{"formula": "cubic Mo3Pd", "sg": "Pm-3n, #223", "xc": "HISS", "bulk modulus [GPa]": 289}
{"formula": "monoclinic Cs5HF4", "sg": "C2/m, #12", "xc": "PET-MAD-S 1.6 (machine-learned potential)", "bulk modulus [GPa]": 21}
{"formula": "EuPtAl2", "sg": "Cmcm", "xc": "r2SCAN meta-GGA", "bulk modulus [GPa]": 67}
{"formula": "trigonal Hg2MgSeTe2", "sg": "P3m1, #156", "xc": "PET-OMat-S (machine-learned potential)", "bulk modulus [GPa]": 36}
{"formula": "Ag2Rh5", "sg": "I4/mmm", "xc": "DFT (PBEsol)", "bulk modulus [GPa]": 217}
{"formula": "CaHgAl4Ge2", "sg": "R-3m", "xc": "PET-OMat-S (machine-learned potential)", "bulk modulus [GPa]": 53}
{"formula": "GaBP2", "sg": "P3m1", "xc": "DFT (PBEsol)", "bulk modulus [GPa]": 110}
{"formula": "tetragonal ScRuIn5", "sg": "P4/mmm, #123", "xc": "HSE06 hybrid DFT", "bulk modulus [GPa]": 83}
{"formula": "tetragonal cesium tetrabromomanganate(II)", "sg": "I4/mmm, #139", "xc": "r2SCAN meta-GGA", "remark": "not the ground state", "bulk modulus [GPa]": 18}
{"formula": "orthorhombic Pt5Ru", "sg": "Cmmm, #65", "xc": "PET-OMat-S (machine-learned potential)", "bulk modulus [GPa]": 240}
{"formula": "orthorhombic BaPbZr2O6", "sg": "Amm2, #38", "xc": "DFT (PBEsol)", "bulk modulus [GPa]": 142}
{"formula": "cubic Ru3Ge", "sg": "Pm-3m, #221", "xc": "r2SCAN meta-GGA", "bulk modulus [GPa]": 202}
{"formula": "trigonal Mg4Hg2S5Se", "sg": "P3m1, #156", "xc": "PET-OMat-S (machine-learned potential)", "bulk modulus [GPa]": 51}
{"formula": "orthorhombic YCu", "sg": "Cmcm, #63", "case": "with the lattice vectors of YAu", "xc": "DFT (PBEsol)", "bulk modulus [GPa]": 43, "measured": "unstrained YCu (Pm-3m): bulk modulus = 70.1 GPa (single crystal, from measured single-crystal elastic constants)"}
{"formula": "Ag2InGaS4", "sg": "I-42m", "xc": "r2SCAN meta-GGA", "bulk modulus [GPa]": 65}
{"formula": "orthorhombic Co5Ni3Cu2", "sg": "Amm2, #38", "xc": "EAM (force field)", "bulk modulus [GPa]": 167}
{"formula": "IrPt", "sg": "R-3m", "xc": "r2SCAN meta-GGA", "bulk modulus [GPa]": 325, "measured": "Ir0.5Pt0.5 (fcc solid solution, Fm-3m): bulk modulus = 321 GPa (300 K, synchrotron XRD in diamond anvil cell)"}
{"formula": "rhombohedral AsInS2", "sg": "R3m, #160", "xc": "DFT (PBEsol)", "bulk modulus [GPa]": 35}
{"formula": "trigonal Ni5AgIn9", "sg": "P31m, #157", "xc": "DFT (PBEsol)", "bulk modulus [GPa]": 105}
{"formula": "tetragonal VIrGe", "sg": "P-42m, #111", "case": "with the lattice vectors of TaIrGe", "xc": "PET-OMat-S (machine-learned potential)", "bulk modulus [GPa]": 104}
{"formula": "Y3Ni4Ge4", "sg": "Immm", "xc": "DFT (PBEsol)", "bulk modulus [GPa]": 127}
{"formula": "orthorhombic InAl2P3", "sg": "Imm2, #44", "xc": "SevenNet-0+D3(BJ) (machine-learned potential)", "bulk modulus [GPa]": 86}
{"formula": "monoclinic SrCu2Se2", "sg": "C2/c, #15", "xc": "PET-OMat-S (machine-learned potential)", "bulk modulus [GPa]": 46}
{"formula": "rhombohedral SrTiH4", "sg": "R-3m, #166", "xc": "r2SCAN meta-GGA", "bulk modulus [GPa]": 71}